{"formula": "Fe2P-type Pt2Ge", "sg": "P-62m", "experiment": "a = 6.67, c = 3.52 Å (C22)", "xc": "vdW-DF2", "unit-cell edge length a [angstrom]": 7.084, "c [angstrom]": 3.730}
{"formula": "VCo3", "sg": "P63/mmc, No. 194", "xc": "BLYP", "spin moment per V atom [μ_B]": 0.00, "spin moment per Co atom [μ_B]": 0.00}
{"formula": "KBaB5O9", "sg": "P21/c, No. 14", "case": "r2SCAN-optimized structure", "xc": "G0W0 from HSE06", "calculated energy band gap [eV]": 8.7}
{"formula": "pyrite-type manganese ditelluride", "sg": "Pa-3, No. 205", "experiment": "ordered moment 5 μB (cubic, for Mn, 4.2 K)", "xc": "r2SCANh", "spin moment per Mn atom [μ_B]": 4.52}
{"formula": "Co2FeGa", "sg": "Fm-3m, No. 225", "experiment": "formation enthalpy -103.2 kJ/mol (powder, 298 K, high-temperature direct synthesis calorimetry)", "xc": "DFT-PBE", "formation enthalpy [eV per atom]": -0.2}
{"formula": "L12 ErPt3", "experiment": "a = 4.052 Å (X-ray powder diffraction)", "xc": "DFT-PBEsol", "unit-cell edge length a [angstrom]": 4.038}
{"formula": "α-titanium aluminum carbide 312", "experiment": "bulk modulus 165 GPa (295 K)", "xc": "OFR2", "B_0 [GPa]": 168}
{"formula": "Rh2FeSn", "sg": "I4/mmm, No. 139", "xc": "r2SCAN0", "spin moment per Rh atom [μ_B]": 0.46, "spin moment per Fe atom [μ_B]": 3.72}
{"formula": "higher manganese silicide Mn15Si26", "xc": "DFT (LDA)", "net magnetic moment μ [μB per atom]": 0.0}
{"formula": "V2CAs", "sg": "P63/mmc, No. 194", "xc": "DFT-PBE", "net magnetic moment μ [μB per atom]": 0.0}
{"formula": "Cu2ZnGeSe4", "sg": "I-4", "case": "on the r2SCAN structure", "experiment": "band gap 1.38 eV (powder, diffuse reflectance)", "xc": "PBE0", "calculated energy band gap [eV]": 1.7}
{"formula": "copper cobalt tin sulfide", "sg": "I-42m, No. 121", "xc": "BEEF-vdW", "remark": "without LO-TO splitting", "highest phonon wavenumber at q = 0 (without LO–TO splitting) [cm^-1]": 311}
{"formula": "CeMoO4Cl", "sg": "Pc, No. 7", "xc": "DFT-PBEsol", "spin moment per Ce atom [μ_B]": 0.54, "spin moment per Mo atom [μ_B]": 0.05}
{"formula": "cubic strontium chloride", "xc": "revPBE", "remark": "without LO-TO splitting", "highest phonon wavenumber at q = 0 (without LO–TO splitting) [cm^-1]": 161}
{"formula": "triniobium octabromide", "sg": "R-3m, No. 166", "xc": "HSE06+D3", "formation enthalpy [eV per atom]": -1.0}
{"formula": "RbPb2Cl5", "sg": "P21/c", "xc": "DFT-r2SCAN", "cohesion energy [eV per atom]": 3.23}